Computed values

1. AuIn2Sb2 in P-3m1, at 1 GPa: PBEsol (remark: doubtful: the cells may differ in a second way, such as a distortion that only some of them made, so their differences needn't come from the stated change) D(E) averaged from about 0.2 eV below to about 0.2 eV above EF 0.529 states/eV per atom
2. orthorhombic Ti2CN in Pmm2, ε_biax = +2.4% in the (100) plane, all other strains zero: LDA D(E) averaged from about 0.2 eV below to about 0.2 eV above EF 0.783 states/eV per atom, average band velocity magnitude at EF 2.127 10⁵ m/s
3. monoclinic Fe3CoB4 in Pm: r2SCAN D(E) averaged from about 0.2 eV below to about 0.2 eV above EF 0.591 states/eV per atom, degree of spin polarisation around EF -38.50 %, highest spin moment of any atom 1.720 μ_B
4. GdTiGe in I4/mmm: r2SCAN D(E) averaged from about 0.2 eV below to about 0.2 eV above EF 0.360 states/eV per atom, degree of spin polarisation around EF 26.87 %, highest spin moment of any atom 7.036 μ_B
5. trigonal CoCuSnBi in P3m1, using the AuCuSnBi cell parameters: PBE D(E) averaged from about 0.2 eV below to about 0.2 eV above EF 0.820 states/eV per atom, average band velocity magnitude at EF 3.593 10⁵ m/s, degree of spin polarisation around EF -7.99 %, highest spin moment of any atom 0.261 μ_B
6. ZrMoSe2Te2, 2D form: LDA D(E) averaged from about 0.2 eV below to about 0.2 eV above EF 0.623 states/eV per atom
7. trigonal LiCuB2Si2 in P-3m1, at 3 GPa: vdW-DF-C09 D(E) averaged from about 0.2 eV below to about 0.2 eV above EF 0.153 states/eV per atom
8. VWSe4, sheet, on the lattice of MoWSe4: PBE D(E) averaged from about 0.2 eV below to about 0.2 eV above EF 0.601 states/eV per atom, highest spin moment of any atom 0.385 μ_B
9. La2Ni2In in P4/mbm: r2SCAN D(E) averaged from about 0.2 eV below to about 0.2 eV above EF 0.663 states/eV per atom
10. tetragonal Pt2IrIn in P4/mmm: PBE D(E) averaged from about 0.2 eV below to about 0.2 eV above EF 0.714 states/eV per atom, average band velocity magnitude at EF 4.780 10⁵ m/s
11. L10 NiFe in P4/mmm: rSCAN D(E) averaged from about 0.2 eV below to about 0.2 eV above EF 0.605 states/eV per atom, average band velocity magnitude at EF 5.087 10⁵ m/s, degree of spin polarisation around EF -52.84 %, highest spin moment of any atom 2.881 μ_B; vs observed: NiFe (alloy, Fm-3m): ordered moment 2.6 μB (for Fe, neutron diffuse scattering)
12. rhombohedral ScGaSb2 in R-3m: optB88-vdW D(E) averaged from about 0.2 eV below to about 0.2 eV above EF 0.659 states/eV per atom, average band velocity magnitude at EF 5.602 10⁵ m/s
13. rhombohedral ZrNbCN in R3m: PBE D(E) averaged from about 0.2 eV below to about 0.2 eV above EF 0.328 states/eV per atom, average band velocity magnitude at EF 6.765 10⁵ m/s
14. hexagonal MoReTe4 in P-6m2: rev-vdW-DF2 D(E) averaged from about 0.2 eV below to about 0.2 eV above EF 0.645 states/eV per atom
15. monoclinic Ni3Sn2Sb2 in C2/m, ε_biax = +2% in the (001) plane, all other strains zero: PBE D(E) averaged from about 0.2 eV below to about 0.2 eV above EF 0.478 states/eV per atom, ΔE vs. the undeformed cell 9.726 meV atom⁻¹, half-trace of the in-plane stress tensor (compression negative) 3.890 GPa
16. orthorhombic LaTiSi2 in Pmn2_1, under biaxial strain of -0.5% in the (001) plane: r2SCAN D(E) averaged from about 0.2 eV below to about 0.2 eV above EF 0.599 states/eV per atom